Simulation summary

According to r²SCAN, a (001) slab of tetragonal CaNi5Ge3 (calcium nickel germanide) (P4/mbm) (top layer half a plane of Ca, then Ge) has a surface relaxation Δz of the outer Ca atoms (relative to the slab center, outward positive) of -0.29 Å.
At the r2SCAN+U level, a (001) slab of triclinic SrFe2P4O14 (P-1) (top layer half a plane of SrFe, then O, from the bulk band edges) shows a CBM depth below vacuum of 3.62 eV.
At the r2SCAN with HSE06 band edges level, an In substitutional on Zn (In_Zn) in alpha-Al2ZnS4 shows an ε(−1/+1) − Ev of 3.05 eV and an Ec − ε(−1/+1) of 0.38 eV.
According to HSE, a vacancy–Sb defect pair (V_Si–Sb_Si) in zinc-blende Si0.5Ge0.5 (F-43m) (ordered alloy phase) (remark: Sb_Si–v_Si(+1) can rearrange into a lower defect; Sb_Si–v_Si can rearrange into a lower defect; shallow levels aren't counted) has a highest stable charge state of 1 e.
At the r2SCAN with HSE06 band edges level, an O substitutional on N (O_N) in monoclinic ordered Ga0.25Al0.75N (Pm) (Wyckoff position 1a at (0.88, 0, 0.34), chemical potentials most favourable to the defect) shows an energy of formation for net charge +1 with the electron chemical potential at the VBM of -2.02 eV and an energy of formation for net charge -1 with the electron chemical potential at the VBM of 6.75 eV.
At the r2SCAN with HSE06 band edges level, an Al substitutional on Zn (Al_Zn) in monoclinic ZnSiAsP (Cc) shows an ε(0/+1) − Ev of 1.77 eV and a donor ionization energy (0/+1) of 0.04 eV.
According to r2SCAN on a learned potential's paths, interstitial Cu diffusion in delafossite InCuO2 (ion charge: 1, path: the easiest) has a migration energy of 0.13 eV.
At the HSE level, a Cl substitutional on S (Cl_S) in triclinic Pr3Rb3P4S16 (P-1) (2i position, fractional coordinates 0.27, 0.08, 0.7) (remark: 4f levels left out) shows an ε(−1/+1) − Ev of 1.63 eV and an Ec − ε(−1/+1) of 1.64 eV.
According to r2SCAN+rVV10 with HSE06 band edges, a Mn substitutional on Mg (Mn_Mg) in trigonal Mg2Al2Se5 (magnesium aluminum selenide) (P-3m1) has a number of singly occupied orbitals in the +2 charge state of 3, a number of singly occupied orbitals in the +1 charge state of 4 and a number of singly occupied orbitals in the 0 charge state of 5.
At the HSE level, an O substitutional on F (O_F) in rhombohedral CsSbF6 (R-3) shows an ε(0/+1) − Ev of 1.70 eV, a donor ionization energy (0/+1) of 6.16 eV, an acceptor ionization energy (−1/0) of 5.20 eV and an Ec − ε(−1/0) of 2.65 eV.
According to r²SCAN, orthorhombic LaTaO4 (lanthanum tantalum oxide) (Pbca) has a closest Ta–O contact distance of 1.93 Å and a closest La–O contact distance of 2.44 Å.
At the HSE level, a Li substitutional on Zn (Li_Zn) in monoclinic InGaZnO4 (indium gallium zinc oxide) (P2/m) (ordered alloy phase) shows a net spin magnetic moment ms at defect charge +1 of 2 Bohr magnetons, a net spin magnetic moment ms at defect charge 0 of 1 Bohr magnetons and a net spin magnetic moment ms at defect charge -1 of 0 Bohr magnetons.
At the HSE level, a (110) slab of cubic Na3OCl (Pm-3m) (top layer half a plane of Na, then NaOCl, from the bulk band edges) shows a CBM depth below vacuum of 0.23 eV.
According to r2SCAN with HSE06 band edges, interstitial O in Mg3(BO3)2 (Pnnm) has a 0–0 transition energy for hole capture starting from charge state -1 of 3.69 eV and an E_rel (h⁺ capture at q = -1) of 3.16 eV.
At the r²SCAN level, a (10-12) slab of trigonal SrMg2P2 (strontium magnesium phosphide) (P-3m1) (top layer half a plane of Sr, then Mg) shows a calculated surface band gap of 1.81 eV.
According to r2SCAN with HSE06 band edges, F vacancy in SrCaF4 (R-3m) (site 6c at 0 0 0.13) has an ε(0/+1) − Ev of 7.52 eV, a donor ionization energy (0/+1) of 1.52 eV, an acceptor ionization energy (−1/0) of 8.48 eV and an Ec − ε(−1/0) of 0.56 eV.
At the r2SCAN+rVV10 with HSE06 band edges level, S on a lattice site (S_P) in fibrous red P (P-1) (2i position, fractional coordinates 0.29, 0.37, 0.33) shows a ZPL of the conduction-band-to-defect transition (initial charge state +1) of 1.56 eV, a relaxation energy for electron capture in charge state +1 of 0.88 eV, an avg. phonon energy (e⁻ capture at q = +1) of 17 meV, a lower bound to the Huang-Rhys S factor for electron capture at a centre in charge state +1 of 53.3, a classical barrier for electron capture by multiphonon emission at a center of charge +1 of 0.13 eV and an emission peak energy for radiative electron capture in charge state +1 of 0.68 eV.
According to r2SCAN with HSE06 band edges, a Zn-site vacancy (V_Zn) in cubic Zn4P6N12S (I-43m) has a number of singly occupied orbitals in the -1 charge state of 1 and a number of singly occupied orbitals in the -2 charge state of 0.00.
At the r²SCAN level, lithium niobate-type TiMgO3 shows a volume per atom of 10.2 A^3/atom. When TiMgO3 (R-3) is measured, the volume is 10.26 Å³/atom (diffraction).
At the r2SCAN with HSE06 band edges level, an As substitutional on Cr (As_Cr) in scheelite-type CrSrO4 shows a ZPL of the conduction-band-to-defect transition (initial charge state 0) of 2.19 eV, a relaxation energy for electron capture in charge state 0 of 1.03 eV, an avg. phonon energy (e⁻ capture at q = 0) of 50 meV, a lower bound to the Huang-Rhys S factor for electron capture at a centre in charge state 0 of 20.6, a classical barrier for electron capture by multiphonon emission at a center of charge 0 of 0.32 eV and an emission peak energy for radiative electron capture in charge state 0 of 1.15 eV.
According to r²SCAN, a (131) slab of monoclinic TiNb2C3 (titanium niobium carbide) (C2/m) (top layer TiNb2C3, then TiNb2C3) has a surface relaxation Δz of the outer C atoms (relative to the slab center, outward positive) of 0.02 Å, a surface relaxation Δz of the outer Nb atoms (relative to the slab center, outward positive) of -0.13 Å and a surface relaxation Δz of the outer Ti atoms (relative to the slab center, outward positive) of -0.13 Å.
According to r²SCAN, a (001) slab of orthorhombic YCoGe (yttrium cobalt germanide) (Pnma) (top layer Y, then Ge) has a surface formation energy of 1.71 J/m².
According to HSE, monoclinic YbBiCl6 (ytterbium bismuth chloride) (C2) has a calculated bandgap in the monolayer limit of 2.99 eV.
At the HSE level, a (100) slab of tetragonal ordered In0.5Al0.5Sb (P-4m2) (top layer AlSb, then InSb, from the bulk band edges) shows a VBM depth below vacuum of 5.03 eV.